Calculated properties

We ran Boltzmann equation in r2SCAN on tetragonal ordered MgGe₀.₅Si₀.₅As₂ (I4̄) and found that its relative coherence contribution to the lattice thermal conductivity at room temperature (BTE, r2SCAN) is 0.38 %, its κL,max/κL,min at room temperature (r2SCAN, BTE) is 1.07, its smallest eigenvalue of the κL tensor at room temperature (r2SCAN-BTE) is 16.69 W/mK, its average phonon linewidth-to-frequency ratio at room temperature from the Boltzmann transport equation with r2SCAN is 0.59 % and its avg. lattice thermal conductivity (LTC) at room temperature with the r2SCAN meta-GGA is 17.1 W/mK.

As measured, Mg2Ge (Fm-3m) has a thermal conductivity of 6.6 W/(m K) (300 K). When antifluorite Mg2Ge (Fm-3m) is calculated with Boltzmann equation in r2SCAN, the relative coherence contribution to the lattice thermal conductivity at room temperature (BTE, r2SCAN) is 2.10 %, the κL,max/κL,min at room temperature (r2SCAN, BTE) is 1.00, the smallest principal value of the lattice thermal conductivity tensor at room temperature calculated with the r²SCAN functional is 10.1 W/mK, the average phonon linewidth-to-frequency ratio at room temperature from the Boltzmann transport equation with r2SCAN is 1.14 % and the r2SCAN BTE lattice thermal conductivity at room temperature, averaged over x, y and z is 10.12 W/mK.

When NaSn (I41/acd) is calculated with Boltzmann equation in r2SCAN, the relative coherence contribution to the lattice thermal conductivity at room temperature (BTE, r2SCAN) is 46.08 %, the κL,max/κL,min at room temperature (r2SCAN, BTE) is 1.25, the smallest eigenvalue of the κL tensor at room temperature (r2SCAN-BTE) is 0.35 W/mK, the average phonon linewidth-to-frequency ratio at room temperature from the Boltzmann transport equation with r2SCAN is 7.17 % and the r2SCAN BTE lattice thermal conductivity at room temperature, averaged over x, y and z is 0.40 W/mK.

We ran Boltzmann equation in r2SCAN+rVV10 on monoclinic Ga2 In1 Te3 (C2/m) and found that its relative coherence contribution to the lattice thermal conductivity at room temperature (BTE, r2SCAN) is 1.00 %, its κL,max/κL,min at room temperature (r2SCAN, BTE) is 8.16, its smallest eigenvalue of the κL tensor at room temperature (r2SCAN-BTE) is 0.93 W/mK, its average phonon linewidth-to-frequency ratio at room temperature from the Boltzmann transport equation with r2SCAN is 0.90 % and its r2SCAN BTE lattice thermal conductivity at room temperature, averaged over x, y and z is 3.93 W/mK.

When monoclinic O7 Sc2 Ti2 (C2/m) is calculated with Boltzmann equation in r2SCAN, the relative coherence contribution to the lattice thermal conductivity at room temperature (BTE, r2SCAN) is 8.07 %, the κL,max/κL,min at room temperature (r2SCAN, BTE) is 1.21, the smallest eigenvalue of the κL tensor at room temperature (r2SCAN-BTE) is 6.42 W/mK, the mean fractional phonon linewidth ⟨Γ/ω⟩ at room temperature from r²SCAN is 2.9 % and the avg. lattice thermal conductivity (LTC) at room temperature with the r2SCAN meta-GGA is 6.93 W/mK.

When cubic Ge1 In4 S4 (Pa3̄) is calculated with Boltzmann equation in r2SCAN+rVV10, the relative coherence contribution to the lattice thermal conductivity at room temperature (BTE, r2SCAN) is 5.01 %, the κL,max/κL,min at room temperature (r2SCAN, BTE) is 1.00, the smallest eigenvalue of the κL tensor at room temperature (r2SCAN-BTE) is 3.90 W/mK, the average phonon linewidth-to-frequency ratio at room temperature from the Boltzmann transport equation with r2SCAN is 1.05 % and the direction-averaged lattice thermal conductivity κL at room temperature from dispersion-corrected r2SCAN is 3.9 W/mK.

We ran Boltzmann equation in r2SCAN+rVV10 on cubic In5 Na1 S8 (F4̄3m) and found that its relative coherence contribution to the lattice thermal conductivity at room temperature (BTE, r2SCAN) is 14.88 %, its κL,max/κL,min at room temperature (r2SCAN, BTE) is 1.00, its smallest eigenvalue of the κL tensor at room temperature (r2SCAN-BTE) is 1.80 W/mK, its average phonon linewidth-to-frequency ratio at room temperature from the Boltzmann transport equation with r2SCAN is 3.75 %, its r2SCAN BTE lattice thermal conductivity at room temperature, averaged over x, y and z is 1.80 W/mK and its average lattice thermal conductivity at room temperature for a grain size of 50 nm (r2SCAN+rVV10) is 1.1 W/mK.

We ran Boltzmann equation in r2SCAN on Sr2CaUO6 (P21/c) and found that its relative coherence contribution to the lattice thermal conductivity at room temperature (BTE, r2SCAN) is 12.50 %, its κL,max/κL,min at room temperature (r2SCAN, BTE) is 1.18, its smallest eigenvalue of the κL tensor at room temperature (r2SCAN-BTE) is 2.73 W/mK, its mean fractional phonon linewidth ⟨Γ/ω⟩ at room temperature from r²SCAN is 3.4 % and its avg. lattice thermal conductivity (LTC) at room temperature with the r2SCAN meta-GGA is 2.96 W/mK.

When AgCuInGaTe4 (I-4) is calculated with Boltzmann equation in r2SCAN, the relative coherence contribution to the lattice thermal conductivity at room temperature (BTE, r2SCAN) is 2.31 %, the κL,max/κL,min at room temperature (r2SCAN, BTE) is 1.07, the smallest eigenvalue of the κL tensor at room temperature (r2SCAN-BTE) is 3.47 W/mK, the average phonon linewidth-to-frequency ratio at room temperature from the Boltzmann transport equation with r2SCAN is 2.11 % and the r2SCAN BTE lattice thermal conductivity at room temperature, averaged over x, y and z is 3.64 W/mK.

We ran Boltzmann equation in r2SCAN on tetragonal Mg1 Na1 Sb1 (P4/nmm) and found that its relative coherence contribution to the lattice thermal conductivity at room temperature (BTE, r2SCAN) is 3.86 %, its lattice thermal conductivity anisotropy κ_max/κ_min at room temperature (r2SCAN) is 1.69, its smallest principal value of the lattice thermal conductivity tensor at room temperature calculated with the r²SCAN functional is 1.65 W/mK, its mean fractional phonon linewidth ⟨Γ/ω⟩ at room temperature from r²SCAN is 3.8 % and its r2SCAN BTE lattice thermal conductivity at room temperature, averaged over x, y and z is 2.41 W/mK.

When triclinic Cd1 Ge2 O5 (P1̄) is calculated with Boltzmann equation in r2SCAN+rVV10, the relative coherence contribution to the lattice thermal conductivity at room temperature (BTE, r2SCAN) is 11.00 %, the κL,max/κL,min at room temperature (r2SCAN, BTE) is 1.44, the smallest eigenvalue of the κL tensor at room temperature (r2SCAN-BTE) is 3.66 W/mK, the average phonon linewidth-to-frequency ratio at room temperature from the Boltzmann transport equation with r2SCAN is 2.10 % and the r2SCAN BTE lattice thermal conductivity at room temperature, averaged over x, y and z is 4.37 W/mK.

We ran Boltzmann equation in r2SCAN on monoclinic Cd1 Cu2 Ge1 S1 Se3 (Cm) and found that its relative coherence contribution to the lattice thermal conductivity at room temperature (BTE, r2SCAN) is 2.60 %, its κL,max/κL,min at room temperature (r2SCAN, BTE) is 1.21, its smallest eigenvalue of the κL tensor at room temperature (r2SCAN-BTE) is 3.64 W/mK, its average phonon linewidth-to-frequency ratio at room temperature from the Boltzmann transport equation with r2SCAN is 3.57 % and its avg. lattice thermal conductivity (LTC) at room temperature with the r2SCAN meta-GGA is 3.99 W/mK.